- spinel cadmium chromium sulfide (No. 227): HSE06 max. atomic spin moment ms 2.876 μB; vs measured: ordered moment = 3 μB (normal cubic spinel, single crystal, for Cr, 2 K, SQUID magnetometry)